Computed values

[r2SCAN+rVV10] CsIr2Sb2 (I4/mmm): V/N = 27.3 Å³/atom
[DFT-r2SCAN] aluminum orthophosphate (Cmcm): V/N = 9.7 Å³/atom [measured: AlPO4 (P3221): volume 12.88 Å³/atom (298 K, diffraction)]
[DFT-r2SCAN] Y6Pd5Sn (Cmmm): V/N = 22.3 Å³/atom
[DFT-r2SCAN] Sr2Pd4GaSi3 (P-4m2): V/N = 18.8 Å³/atom
[DFT-r2SCAN] Fe2Ni3 (Fdd2): V/N = 11.2 Å³/atom
[DFT-r2SCAN] La2ZrIr3Ge4 (P-4m2): V/N = 19.9 Å³/atom
[r2SCAN+U] Ca3Cu2O4F2 (I4/mmm): V/N = 12.3 Å³/atom
[r2SCAN+rVV10] C14H10Cl2N2O (P-1): V/N = 11.1 Å³/atom
[DFT-r2SCAN] HfIn (P4/mmm): V/N = 21.3 Å³/atom
[DFT-r2SCAN] La7Pd5In6Ge3 (P-6): V/N = 24.7 Å³/atom
[DFT-r2SCAN] BaSn2Ge2 (I4/mmm): V/N = 28.6 Å³/atom
[DFT-r2SCAN] TiVMn (Amm2): V/N = 14.2 Å³/atom